Calculated properties

formula	symmetry	method	result	experimental value
monoclinic magnesium molybdate	P2₁/c, monoclinic	r2SCANh+SOC	calculated E_g (direct) 5.816 eV	MgMoO4 (C2/m): optical gap 4.97 eV (the energy at which the edge's Urbach tails converge, from 100 to 500 K, by optical absorption, on a single crystal)
orthorhombic Si₅C	Imm2, orthorhombic	PBEsol	cell parameter a 3.535 angstrom; cell parameter along the b axis 10.80 angstrom; c 5.086 angstrom; mass density 2.606 g cm⁻³; average nearest-neighbor distance 2.057 angstrom; shortest Si–X distance (X in the first shell) 1.902 angstrom	-